Within r²SCAN, a neutral V_Zn center in ZnSiAsP (space group I2_12_12_1) is found to have a total magnetic moment difference (cell with one vacancy minus perfect cell) of 0.00 μ_B.

Dy2MoO6 (dysprosium oxymolybdate) (space group C2/c) was studied in HSE, where its crystal density equals 7.50 g/cm^3 and its energy relative to competing phases equals -25 meV per atom.

rock-salt NdSe (space group Fm-3m) was studied in r2SCAN+rVV10, where its bulk modulus equals 82 GPa.

When Ag2CdGeS4 (Pna21) is measured, the band gap is 2.32 eV (UV/vis/NIR diffuse reflectance). Ag2CdGeS4 (space group Pna2_1) was studied in DD-r2SCANH with spin-orbit coupling, where its calculated band gap equals 2.32 eV.

Within r²SCAN, Co2MnSn (space group Fm-3m) is found to have a shear modulus of 92 GPa and a Young's modulus (Y) of 235 GPa.

MgAl2SiN4(102) (space group I-42m) was studied in r2SCAN+rVV10, where its E_surf equals 2.61 J/m^2.

orthorhombic magnesium tin nitride was studied in the study of doping limits (r2SCAN+rVV10, against HSE06's band edges), where its n-type doping limit below the conduction band minimum equals -0.54 eV and its p-type pinning energy relative to the VBM equals 1.18 eV.

Ba5Sb2O2(001) (space group Pnma) was studied in r²SCAN, where its E_surf equals 0.47 J/m^2.